Simulation summary

1. AuAlTe2 [R3m, #160]: DFT (PBEsol) cell length a 4.462 Å, c-axis length 20.99 Å, mass per unit volume 6.593 g/cm³, average nearest-neighbor distance 2.638 Å
2. macedonite (PbTiO3), +0.8% biaxial strain in the (001) plane: DFT (PBEsol) lowest optical phonon frequency at Γ (imaginary shown as negative) 77.79 cm⁻¹, average high-frequency dielectric constant 7.350, mean long-wavelength refractive index 2.711, birefringence (n_e − n_o) -0.100 [lab value: unstrained PbTiO3 (P4mm): electronic permittivity 7 (300 K), refractive index 2.668 (ceramic, at 633 nm)]
3. MnCdSeTe [P3m1]: DFT (PBE) ΔH_f -0.23 eV/atom
4. RbNaPb2F6 [P4/mmm]: revPBE+D3(BJ) hole conductivity effective mass (directional harmonic mean) 1.323 m0
5. cubic SnTe: DFT (LDA) atomic volume 30.5 A^3/atom [lab value: volume 31.55 Å³/atom (diffraction)]
6. rock salt ZrN, +2.25% uniaxial strain along [001]: PET-OMAD-S (machine-learned potential) (remark: without LO-TO splitting) maximum zone-center phonon frequency (no LO-TO splitting) 501 cm⁻¹
7. ordered GaP0.4As0.6 [Cm, #8], +1.5% uniaxial strain along [100]: GFN1-xTB (tight binding) atomic volume 23.5 A^3/atom
8. ordered In0.4Ga0.6As [R3m, #160], on the lattice of In2Ga3P5: DFT (PBEsol) hole conductivity effective mass (directional harmonic mean) 0.101 m0
9. SiSe2 [I-42d, #122]: PBE0@PBE calculated E_g 4.09 eV [lab value: SiSe2 (phase not stated): band gap 2.4 eV]
10. ordered AlSe0.75S0.25 [P3m1, #156]: r2SCAN+D4 (remark: doubtful: it includes the strain energy of another functional's geometry) ΔH_f -0.87 eV/atom
11. Cu3S2Se [P-6m2, #187], -1.2% uniaxial strain along [0001]: rev-vdW-DF2 DOS within ~0.4 eV of E_F 0.314 states/eV per atom
12. Ag3Cl2Br [I4/mmm, #139]: PET-OMAD-S (machine-learned potential) K_0 54 GPa
13. AuCNS [P63mc]: DFT (PBEsol) m_e* 0.49 m0
14. tetragonal HfO2: DFT (r2SCAN) atomic volume 10.9 A^3/atom [lab value: HfO2 (P21/c): volume 11.53 Å³/atom (diffraction)]
15. ordered Ge0.875Si0.125 [Cmm2, #35], +2% biaxial strain in the (001) plane, other dimensions held: MS2 E_strained − E_unstrained 10.39 meV/atom, mean in-plane normal stress in the tension-positive convention 3.553 GPa
16. Na4NiFe2O6 [C2/m, #12]: PBE+U cell length a 7.960 Å, b-axis lattice constant 5.779 Å, c-axis length 7.901 Å, β (conventional cell) 90.10 deg
17. Mn2RhPd [P4/mmm]: PET-OMat-S (machine-learned potential) (remark: not the ground state; without LO-TO splitting) maximum zone-center phonon frequency (no LO-TO splitting) 255 cm⁻¹
18. AsSbSTe2 [R3m]: LDA (VWN) calculated lowest direct band-gap energy E_dir 0.319 eV
19. AgAsO3 [R3m]: DFT (r2SCAN) (remark: doubtful) c-axis length 7.677 Å
20. Li2MgSi2O6 [R-3, #148]: revPBE calculated E_g 3.59 eV
21. B1 LaS: DFT (PBEsol) mass per unit volume 5.811 g/cm³, average nearest-neighbor distance 2.902 Å, cell length a 5.803 Å, ⟨d⟩ from the La site to its 6 NNs 2.902 Å [lab value: density 5.61 g/cm³ (x-ray), a = 5.842 Å (NaCl type)]
22. MoS2, sheet: hybrid DFT (HSE06) calculated lowest direct band-gap energy E_dir 2.416 eV
23. TiSeTe, sheet: DFT (r2SCAN) calculated E_g 0.25 eV
24. cubic CsHgCl3 [Pm-3m, #221], +1.5% uniaxial strain along [110], other dimensions held: PBEsol+D3 lowest optical phonon frequency at Γ (imaginary shown as negative) 42.31 cm⁻¹
25. ordered ZrS0.5Se1.5 [P3m1, #156]: PBE+D3(BJ) ΔH_f -1.43 eV/atom
26. Pd2Au3Cu2Si3 [P2/m, #10], -1.6% uniaxial strain along [010]: DFT (PBE) DOS within ~0.2 eV of E_F 0.288 states/eV per atom
27. ordered Ta0.5Nb0.5S1.5Se0.5 [P3m1, #156], +1.6% biaxial strain in the (0001) plane, other dimensions held: revTPSS DOS within ~0.2 eV of E_F 0.842 states/eV per atom
28. K5Cl4I [R-3m]: vdW-DF-cx m_e* 0.45 m0
29. GeSi5 [Imm2, #44], +3% uniaxial strain along [001]: GFN1-xTB (tight binding) E_strained − E_unstrained 5.489 meV/atom, longitudinal stress in uniaxial tension (+) or compression (−) 2.679 GPa
30. Hf2ZrSiO8 [I-4m2], +1.5% biaxial strain in the (001) plane, other dimensions held: DFT (r2SCAN) calculated lowest direct band-gap energy E_dir 4.722 eV
31. SrCu2O2 [I41/amd, #141], +2% biaxial strain in the (110) plane: PET-OMat-S (machine-learned potential) E_strained − E_unstrained 4.678 meV/atom, mean in-plane normal stress in the tension-positive convention 2.467 GPa
32. Eu3MnAg5 [R-3, #148]: PBE+U cell length a 8.923 Å, c-axis length 19.91 Å